DFT results

When Ba18NiHf8O36 (space group I4/mmm) is calculated with r2SCAN+U, the G is 61 GPa and the modulus of elasticity is 156 GPa.
We ran r2SCAN+D4 on HgMo2O7 (space group Cmc21) and found that its net magnetization is 0.00 μB per atom.
When ZnBeSe2 (space group P-4m2) is calculated with r2SCAN+rVV10, the compression modulus is 74 GPa.
We ran hybrid DFT (HSE06) on SnSe2 (space group Fd-3m) (carriers: electrons) and found that its HSE06 electron effective mass along the lightest direction is 0.37 m₀, its maximum eigenvalue of the electron effective mass tensor at the HSE06 level is 0.37 m₀, its assured electron DOS mass mde calculated with the HSE06 hybrid functional is 0.50 m₀, its electron Fermi-surface complexity factor calculated with the HSE06 hybrid functional is 1.6, its assured electron Fermi-surface complexity factor Nv*K* at the HSE06 level is 1.6 and its smallest HSE06-calculated vertical energy difference between the electron band and the next band near the CB edge is 0.02 eV.
When Ti5TaC3 (space group C2/m) is calculated with DFT (r2SCAN), the calculated VBM–CBM gap is 0.00 eV.
When Li3YB2N4 (space group P-3m1) is calculated with DD-r2SCANH with spin-orbit coupling, the bandgap difference (lowest direct − fundamental, DD-r2SCANH) is 0.00 eV.
When the Ca2IrSi(0001) surface (space group R3m) is calculated with RPA, on RPBE's structures, the RPA adsorption energy of CO is -0.50 eV.
We ran DFT (r2SCAN) on ScNi3 (space group P63/mmc) (remark: the magnetic order is undecided) and found that its largest local moment is 0.27 Bohr magnetons, its saturation magnetic polarisation Js is 0.13 T, its abs(P(EF)) is 74 % and its energy gain of the FM state over the most stable alternative spin configuration is 2 meV per magnetic atom.
We ran DFT (r2SCAN) on Zr4Pd3CuPb4 (space group P-43m) and found that its compression modulus is 115 GPa.
We ran DFT (r2SCAN) on Y3Si2 (space group Cmmm) and found that its G is 56 GPa and its modulus of elasticity is 133 GPa.
We ran r2SCAN, harmonic on SrCu2SiSe4 (space group I222) and found that its lowest optical phonon frequency ω_opt(Γ) in r2SCAN (< 0 if imaginary) is -38 cm-1, its highest q = 0 phonon frequency from the analytic part of the r2SCAN dynamical matrix is 409 cm-1, its lowest phonon frequency at cell-doubling wave vectors from r2SCAN (negative values denote imaginary modes) is -46 cm-1, its r²SCAN minimum phonon frequency (negative if imaginary, otherwise set to 0) is -46 cm-1 and its maximum phonon frequency (r2SCAN) is 427 cm-1.
We ran r2SCAN+rVV10 on the Na3AsSe3(100) surface (space group P213) and found that its ionisation energy is 4.91 eV.
We ran r2SCAN+rVV10 on Al4As2S3 (space group Cmc21) and found that its G is 29 GPa and its modulus of elasticity is 72 GPa.
We ran hybrid DFT (HSE06) on gallium trichloride (space group P21/c) and found that its calculated VBM–CBM gap is 5.39 eV.
When AgCd2AlO4 (space group I-4) is calculated with DFT (r2SCAN), the G is 17 GPa and the modulus of elasticity is 47 GPa.
We ran r2SCAN+rVV10 on SiAs2Te4 (space group P42/m) and found that its volume is 33.9 Å³/atom.
We ran r2SCAN+rVV10 on Pb2BiO2I2F (space group P4/nmm) and found that its formation energy is -1.35 eV per atom.
When the MgNiIr5CdB2(101) surface (space group P2/m) is calculated with DFT (r2SCAN), the surface energy σ is 2.03 J m⁻².
We ran DFT (r2SCAN) on La2IrI2 (space group P-3m1) and found that its calculated VBM–CBM gap is 0.00 eV.
We ran DFT (r2SCAN) on CuVMo3S8 (space group Pnnm) and found that its compression modulus is 69 GPa.
When MgRu3 (space group P-3m1) is calculated with DFT (r2SCAN), the calculated VBM–CBM gap is 0.00 eV.
We ran DFT (r2SCAN) on La2GeSi3 (space group Imm2) and found that its compression modulus is 78 GPa.
When zinc antimony nitride (space group C2/m) is calculated with DD-r2SCANH with spin-orbit coupling, the calculated VBM–CBM gap is 2.08 eV. In experiments on Zn2SbN3 (alloy, P63mc), the band gap is 1.55 eV (film, 4.25 K, near-band-edge photoluminescence).
We ran DFT (r2SCAN) on GaAl5O9 (space group P-3) and found that its volume is 8.7 Å³/atom.